First-principles data

According to r2SCAN, from the optical spectrum, rhombohedral TaSe2 (R-3m) has a Drude plasma frequency of 4.21 eV. In experiments on TaSe2 (P63/mmc), the plasma energy is 0.746 eV (along c, from the spectral weight below 2,000 cm⁻¹, by infrared reflectivity, on a single crystal).
At the r2SCAN, from the optical spectrum level, monoclinic La2Nd2O5 (C2/m) shows a Drude plasma frequency of 2.11 eV.
According to r2SCAN+rVV10, from the optical spectrum, KBa3Bi4O12 (P-42m) has a Drude plasma frequency of 3.90 eV.
According to r2SCAN, from the optical spectrum, cubic Ac2Nb2O7 (Fd-3m) has a Drude plasma frequency of 1.02 eV.
At the r2SCAN, from the optical spectrum level, CaYHf2N4 (P2/m) shows a Drude plasma frequency of 4.91 eV.
At the r2SCAN, from the optical spectrum level, Li2MgZnTi12N16 (P4/mmm) shows a Drude plasma frequency of 4.87 eV.
At the r2SCAN, from the optical spectrum level, YMgHf2N4 (Imma) shows a Drude plasma frequency of 4.83 eV.
According to r2SCAN, from the optical spectrum, tetragonal (NH4)4NbW4O15 (P-4) has a Drude plasma frequency of 3.91 eV.
According to r2SCAN+rVV10, from the optical spectrum, BiTe (Fm-3m) has a Drude plasma frequency of 10.19 eV.
According to r2SCAN, from the optical spectrum, BaAl3 (P63/mmc) has a Drude plasma frequency of 3.93 eV.
According to r2SCAN, from the optical spectrum, cubic CuZnSn (F-43m) has a Drude plasma frequency of 8.33 eV.
At the r2SCAN, from the optical spectrum level, cubic Cu3Ga (Pm-3m) shows a Drude plasma frequency of 8.95 eV.
According to r2SCAN, from the optical spectrum, orthorhombic K2MgSb (Cmcm) has a Drude plasma frequency of 1.83 eV.
According to r2SCAN, from the optical spectrum, monoclinic MgAl2Zr7N11 (Cm) (wavelength: 555, thickness: 200) has a Drude plasma frequency of 2.91 eV.
At the r2SCAN, from the optical spectrum level, trigonal Mg8Ti3TaCO7N4 (P3m1) shows a Drude plasma frequency of 2.90 eV.
At the r2SCAN, from the optical spectrum level, CaAl3 (Pm-3m) shows a Drude plasma frequency of 6.19 eV.